DFT results

bcc Fe in No. 229 by DFT-PBEsol (remark: doubtful) -> c12 171.0 GPa, c44 124.0 GPa [expt.: C12 = 140 GPa (α, 298 K), C44 = 116 GPa (α, 298 K)]
face-centered cubic Co by DFT-PBE -> c12 170.4 GPa, c44 143.0 GPa, maximum spin magnetic moment on a single atom 1.652 μB [expt.: C12 = 160 GPa (298 K), C44 = 92 GPa (298 K); Co (cubic close-packed (fcc), nanocrystalline, Fm-3m): ordered moment = 1.8 μB (film, 21.6 nm, for Co, 300 K, SQUID magnetometry)]
fcc Ni by DFT-PBEsol -> c12 182.9 GPa, c44 145.4 GPa, maximum spin magnetic moment on a single atom 0.588 μB, ν_VRH 0.298, isotropic aggregate VP 6.261 km/s, aggregate shear-wave velocity VS 3.360 km/s [expt.: C12 = 155 GPa (single crystal, mean of published measurements), C44 = 124.2 GPa (fcc), ordered moment = 0.6 μB (fcc, for Ni, 0 K, neutron diffraction), Poisson's ratio = 0.31 (fcc), longitudinal speed of sound = 5480 m/s (polycrystal, unmagnetized), transverse speed of sound = 2960 m/s (from measured elastic properties)]